DFT results

* CuPt-type In₀.₅Al₀.₅P: PET-OMat-S+D3(BJ) (machine-learned potential) volume 23 Å³ per atom
* ZrCo₂ (Fd-3m), ε_biax = +0.5% in the (001) plane: DFT (r2SCAN) volume 13 Å³ per atom [experimental value: unstrained ZrCo2 (Fd-3m): volume = 13.89 Å³/atom (diffraction)]
* Mn₂CoNiGe₂ (P-6m2): rev-vdW-DF2 volume 12 Å³ per atom
* PbSnSeTe (P4/mmm), ε_[100] = -1.5%, uniaxial: DFT (r2SCAN) volume 31 Å³ per atom